Compound  Symmetry  System  Functional  Remark  Result  measured
TaZnGa2  P4/mmm  -  r2SCAN  -  ρ_calc 10.49 g/cm^3; average nearest-neighbor distance 2.771 Å; lattice parameter along the a axis 3.981 Å; cell parameter along the c axis 3.855 Å; average Ga-site bond length (12 nearest neighbors) 2.785 Å  -
ordered Mg0.5Hg0.25Zn0.25Te  R3m  -  r2SCANh  -  calculated Eg (direct) 1.625 eV  -
EuNi  Cmcm  -  optPBE-vdW  -  calculated electronic band gap 0.00 eV  -
RuGa2  P4/mmm  -  r2SCAN  -  C13 115.1 GPa; C33 221.9 GPa; C44 43.55 GPa; Poisson's ratio from the Hill-averaged bulk and shear moduli 0.322; longitudinal sound speed in the polycrystalline material 4.903 km s⁻¹; transverse sound velocity vt of the polycrystalline aggregate 2.514 km s⁻¹  -
2H-SiC  P63mc  started as wurtzite  r2SCAN  -  total energy with respect to the P63mc structure 4.20 meV/atom  -
K2ZnCoH6  P-3m1  -  MACE-MPA-0 (machine-learned potential)  -  lowest ω_opt(Γ) (< 0 if imaginary) 89.35 cm⁻¹  -
CrRuIr2  P4/mmm  -  r2SCAN  doubtful  formation enthalpy -0.16 eV per atom  -
C2H8FN4O4P  Cc  uniaxial strain ∥ [001]: -2.4%  HSE06+D3  -  effective mass of electrons 3.09 m_0  -
VNbWRu3  P4mm  -1.6% equibiaxial strain in (001)  PBEsol  -  average volume per atom 14.3 Å³ per atom  -
IrNi7  Fm-3m  -  PBEsol  -  formation enthalpy 0.02 eV per atom  -
NiCo4Pd  P3m1  -  r2SCAN  -  magnetic moment 1.41 μ_B/atom  -
YbPd2Pt  P4/mmm  (001) in-plane biaxial strain of +1.6%, no out-of-plane cell relaxation  SCAN+rVV10  4f levels left out  calculated electronic band gap 0.00 eV  -
Fr4CdP2  R-3m  -  PBEsol  doubtful: the gap is so narrow that the bands may be inverted  effective mass of electrons 0.21 m_0  -
MgLaYAl  P4/nmm  -  HSE06  -  near-Fermi-level density of states (DOS, window half-width ≈ 0.4 eV) 0.586 states/eV per atom  -
YCr2AlO6  R3  -  r2SCAN+rVV10  -  formation enthalpy -2.99 eV per atom  -
Ga6AlPSb6  Imm2  -  PET-OMAD-S (machine-learned potential)  -  average volume per atom 27.1 Å³ per atom  -
AuInO2  R-3m  -  MACE-MPA-0 (machine-learned potential)  -  formation enthalpy -1.11 eV per atom  -
CsFeSb  P4/nmm  -  mBEEF  -  average volume per atom 41.3 Å³ per atom  -
Mn3Co4Si  I4/mmm  -  PBEsol  -  magnetic moment 1.62 μ_B/atom  -
PbTiAs2O8  C2/m  at the lattice parameters of BaTiAs2O8  HSE06+BSE  -  ground-state direct-exciton binding energy 1.014 eV; optical reflectivity at a wavelength of 589 nm 12.96 %; real refractive index (589 nm) 2.125  -
Hf2TiPd2Ni2P4  Pm  P = 8 GPa  r2SCAN  -  average volume per atom 14.4 Å³ per atom  -
NbPd2  Immm  +1.2% equibiaxial strain in (001)  r2SCAN  -  near-Fermi-level density of states (DOS, window half-width ≈ 0.2 eV) 0.603 states/eV per atom; average band velocity magnitude at EF 5.533 10⁵ m/s; total energy per atom referenced to zero strain 5.169 meV/atom; mean biaxial stress (tension positive) 4.301 GPa  -
VPd6Au2  C2/m  -  WC  -  magnetic moment 0.14 μ_B/atom  -
C2ClNO  P-1  P = 0.5 GPa  PET-OMAD-S+D3(BJ) (machine-learned potential)  -  average volume per atom 16.0 Å³ per atom  -
VSnS3Se  Ima2  +2% biaxial strain in the (001) plane, other dimensions held  HSE06  -  calculated electronic band gap 0.00 eV  -
LaAu2CdGa2  P-3m1  +1.5% uniaxial strain along [0001]  MACE-MPA-0 (machine-learned potential)  -  average volume per atom 21.7 Å³ per atom  -
VSn2  Fddd  -  PBEsol  -  average volume per atom 19.6 Å³ per atom  volume 20.24 Å³/atom (diffraction)
MgLa2SiO6  R-3  -  PBEsol  -  static εr 24.7  -
C8H4N2Se2  P21/c  P = 1.5 GPa  MACE-MPA-0+D3(BJ) (machine-learned potential)  -  average volume per atom 12.4 Å³ per atom  -
Ta4NbV3Fe4  P2/m  -  vdW-DF2  -  near-Fermi-level density of states (DOS, window half-width ≈ 0.4 eV) 1.293 states/eV per atom  -
C16H24Cl2N2O4  P-1  -2% equibiaxial strain in (001)  r2SCAN+D3(BJ)-ATM  -  average volume per atom 8.4 Å³ per atom  unstrained C16H24Cl2N2O4 (P-1): volume 8.71 Å³/atom (100 K, diffraction)
ZrIrSi  Pnma  -  BLYP  doubtful: it includes the strain energy of another functional's geometry  formation enthalpy -0.95 eV per atom  -